compound; symmetry; case; theory; V/N [Å³ per atom]; measured
trigonal Pa2CN2; P-3m1; -; r2SCAN meta-GGA; 14.8; -
hexagonal SnPdTh; P-62m; -; r2SCAN meta-GGA; 23.6; -
monoclinic Cu2KSb4; C2/c; spin-restricted; r²SCAN+rVV10; 28.4; -
skutterudite Pt4SrGe12; -; -; r2SCAN meta-GGA; 19.2; -
orthorhombic NH4Li2Be2F7; Pnma; -; r²SCAN+rVV10; 8.9; volume = 9.55 Å³/atom (diffraction)
trigonal NbZrB2P; P3m1; -; r2SCAN meta-GGA; 12.5; -
KCu2S2; I4/mmm; -; r²SCAN+rVV10; 18.7; -
tetragonal Al2Pt2Ca; P4/nmm; -; r2SCAN meta-GGA; 18.5; -